Calculated properties

Compound & Space group & Case & Theory & Remark & Result & lab value \\
\hline
In14SnAs11Sb2 & P1, triclinic & - & DFT (r2SCAN) & - & lattice constant a 8.700 Å; cell length b 9.865 Å; c 11.61 Å & - \\
KSmS2 & R-3m, rhombohedral & Y incorporated on the Sm sublattice, 1-in-7 replacement & DFT-PBEsol & - & lattice constant a 4.093 Å; c 21.60 Å; mean dopant–neighbour distance over the 6 closest atoms 2.743 Å; ΔV_atom/V_atom -0.599 % & - \\
ZrVS2Se2 & P-3m1 & N substituting for S, 1 in 8 & r²SCAN+D3(BJ) & - & lattice constant a 3.523 Å; c 11.60 Å; mean dopant–neighbour distance over the 3 closest atoms 2.057 Å; ΔV_atom/V_atom -3.810 % & - \\
AcZn2VN4 & I-42m, tetragonal & - & hybrid DFT (HSE06) & - & lattice constant a 5.365 Å; c 7.335 Å; volumetric mass density 7.310 g/cm3; mean nearest-neighbour (NN) spacing 1.972 Å; closest atom–atom distance 1.804 Å & - \\
MnGaGe & P4/nmm & Cd substituting for Mn, 1 in 8 & DFT (r2SCAN) & - & lattice constant a 4.110 Å; c 5.920 Å; mean dopant–neighbour distance over the 12 closest atoms 2.821 Å; ΔV_atom/V_atom 4.546 % & - \\
SrAl4O7 (strontium dialuminate) & C2/c, monoclinic & Ta incorporated on the Al sublattice (site 2 of 2), 1-in-8 replacement & hybrid DFT (HSE06) & - & lattice constant a 13.19 Å; cell length b 9.011 Å; c 5.685 Å; mean dopant–neighbour distance over the 4 closest atoms 1.942 Å; ΔV_atom/V_atom 3.376 % & - \\
ordered In0.6Al0.4P & Cm, monoclinic & Sn incorporated on the Al sublattice (site 1 of 2), 1-in-6 replacement & DFT (r2SCAN) & - & lattice constant a 7.087 Å; cell length b 4.091 Å; c 16.70 Å; mean dopant–neighbour distance over the 4 closest atoms 2.645 Å; ΔV_atom/V_atom 1.743 % & - \\
monoclinic zirconia & P2_1/c, monoclinic & Lu incorporated on the Zr sublattice, Lu doping level: 6.25% & DFT (r2SCAN) & - & lattice constant a 5.191 Å; cell length b 5.224 Å; c 5.339 Å; mean dopant–neighbour distance over the 7 closest atoms 2.240 Å; ΔV_atom/V_atom 0.766 % & - \\
2H-niobium disulfide & - & vanadium incorporated on the Nb sublattice, 1-in-8 replacement & rVV10 & - & lattice constant a 3.363 Å; c 11.99 Å; mean dopant–neighbour distance over the 6 closest atoms 2.442 Å; ΔV_atom/V_atom -0.747 % & - \\
TiCo6P4 & P-6m2 & S substituting for P (6-fold site), 1 in 12 & DFT (r2SCAN) & - & lattice constant a 6.450 Å; c 3.367 Å; mean dopant–neighbour distance over the 6 closest atoms 2.265 Å; ΔV_atom/V_atom 0.237 % & - \\
CoAu8 & I4/mmm, tetragonal & - & DFT (r2SCAN) & not the ground state & lattice constant a 8.782 Å; c 3.975 Å; volumetric mass density 17.71 g/cm3; mean nearest-neighbour (NN) spacing 2.834 Å; closest atom–atom distance 2.820 Å & - \\
Mn2ZnC & R-3m, rhombohedral & N incorporated on the C sublattice, 1-in-7 replacement & DFT (r2SCAN) & - & lattice constant a 2.845 Å; c 19.25 Å; mean dopant–neighbour distance over the 6 closest atoms 1.977 Å; ΔV_atom/V_atom -0.310 % & - \\
rock-salt scandium monosulfide & - & Na incorporated on the Sc sublattice, 1-in-16 replacement & DFT (r2SCAN) & - & lattice constant a 5.226 Å; mean dopant–neighbour distance over the 6 closest atoms 2.654 Å; ΔV_atom/V_atom 0.963 % & - \\
MnCoGe & P6_3/mmc, hexagonal & - & DFT-PBEsol & - & lattice constant a 4.021 Å; c 5.021 Å & a = 4.067, c = 5.284 Å (neutron diffraction) \\
Ti5VC3 & Cmmm, orthorhombic & W incorporated on the vanadium sublattice, 1-in-4 replacement & DFT (r2SCAN) & - & lattice constant a 7.109 Å; cell length b 20.93 Å; c 3.096 Å; mean dopant–neighbour distance over the 3 closest atoms 2.097 Å; ΔV_atom/V_atom 0.388 % & - \\
GeSi5 & P2/c & - & DFT (r2SCAN) & - & lattice constant a 5.477 Å; cell length b 5.477 Å; c 8.659 Å & - \\
delafossite silver aluminate & R-3m, rhombohedral & - & DFT (r2SCAN) & - & lattice constant a 2.879 Å; c 18.38 Å & a = 2.89, c = 18.27 Å \\
B2 cobalt monosilicide & - & Zn incorporated on the Co sublattice, Zn doping level: 6.25% & DFT (r2SCAN) & - & lattice constant a 2.777 Å; mean dopant–neighbour distance over the 8 closest atoms 2.477 Å; ΔV_atom/V_atom 1.556 % & - \\
ordered HfS0.5Se1.5 & P2/m, monoclinic & As incorporated on the S sublattice, 1-in-4 replacement & r²SCAN+D3(BJ) & - & lattice constant a 6.107 Å; cell length b 3.720 Å; c 12.89 Å; mean dopant–neighbour distance over the 3 closest atoms 2.642 Å; ΔV_atom/V_atom -0.868 % & - \\
Cr3Al4 & I4/mmm, tetragonal & - & DFT (r2SCAN) & - & lattice constant a 2.998 Å; c 20.80 Å & - \\
D019 WCo3 & - & Mg incorporated on the W sublattice, 1-in-6 replacement & DFT-PBEsol & - & lattice constant a 5.042 Å; c 4.053 Å; mean dopant–neighbour distance over the 12 closest atoms 2.551 Å; ΔV_atom/V_atom 0.060 % & - \\
Ga4N2AsSb & P-4m2, tetragonal & P incorporated on the Sb sublattice, 1-in-4 replacement & DFT (r2SCAN) & - & lattice constant a 3.620 Å; c 10.47 Å; mean dopant–neighbour distance over the 4 closest atoms 2.343 Å; ΔV_atom/V_atom -2.713 % & - \\
Sr2MgRh4As3 & C222 & Ag substituting for Rh (site 2 of 3), 1 in 12 & DFT (r2SCAN) & - & lattice constant a 6.005 Å; cell length b 6.001 Å; c 10.54 Å; mean dopant–neighbour distance over the 4 closest atoms 2.654 Å; ΔV_atom/V_atom 1.485 % & - \\
ilmenite nickel titanate & R-3, rhombohedral & Sr incorporated on the Ti sublattice, 1-in-8 replacement & DFT-PBEsol & not the ground state & lattice constant a 5.068 Å; c 13.47 Å; mean dopant–neighbour distance over the 6 closest atoms 2.440 Å; ΔV_atom/V_atom 1.982 % & - \\
Sr2Ca6Ir & Fm-3m, cubic & La incorporated on the Ca sublattice, 1-in-24 replacement & DFT (r2SCAN) & - & lattice constant a 11.44 Å; average distance from the dopant site to its nearest neighbor 2.563 Å; ΔV_atom/V_atom 0.033 % & - \\
Ga3P2Sb & Cm, monoclinic & - & DFT (r2SCAN) & - & lattice constant a 14.92 Å; cell length b 3.999 Å; c 9.556 Å; volumetric mass density 4.758 g/cm3; mean nearest-neighbour (NN) spacing 2.407 Å; angle β between the conventional lattice vectors a and c 105.9 ° & - \\
Sr2Ca2Au & C2/m & Y substituting for Sr, 1 in 12 & DFT (r2SCAN) & doubtful: the cells may differ in a second way, such as a distortion that only some of them made, so their differences needn't come from the stated change & lattice constant a 8.398 Å; cell length b 13.73 Å; c 8.011 Å; average distance from the dopant site to its nearest neighbor 2.885 Å; ΔV_atom/V_atom -1.263 % & - \\
AlB2-type yttrium diboride & - & Ga incorporated on the B sublattice, 1-in-16 replacement & DFT (r2SCAN) & - & lattice constant a 3.354 Å; c 3.900 Å; mean dopant–neighbour distance over the 3 closest atoms 2.104 Å; ΔV_atom/V_atom 4.267 % & - \\
WSn3S4Se4 & R3m, rhombohedral & - & DFT (r2SCAN) & - & lattice constant a 7.585 Å; c 18.21 Å & - \\
Pt4AuSn & P21/m & - & DFT (r2SCAN) & - & lattice constant a 4.850 Å; cell length b 5.814 Å; c 6.970 Å; volumetric mass density 18.55 g/cm3; mean nearest-neighbour (NN) spacing 2.787 Å; angle β between the conventional lattice vectors a and c 92.94 ° & - \\
Hf2Zr2SnS10 & C2/m & - & r²SCAN+D3(BJ) & - & lattice constant a 31.75 Å; cell length b 3.648 Å; c 5.890 Å; volumetric mass density 4.765 g/cm3; mean nearest-neighbour (NN) spacing 2.536 Å; angle β between the conventional lattice vectors a and c 90.58 ° & - \\
zinc-blende CdSe & F-43m & Zr substituting for Cd, 1 in 16 & DFT (r2SCAN) & - & lattice constant a 6.149 Å; mean dopant–neighbour distance over the 4 closest atoms 2.659 Å; ΔV_atom/V_atom 0.780 % & - \\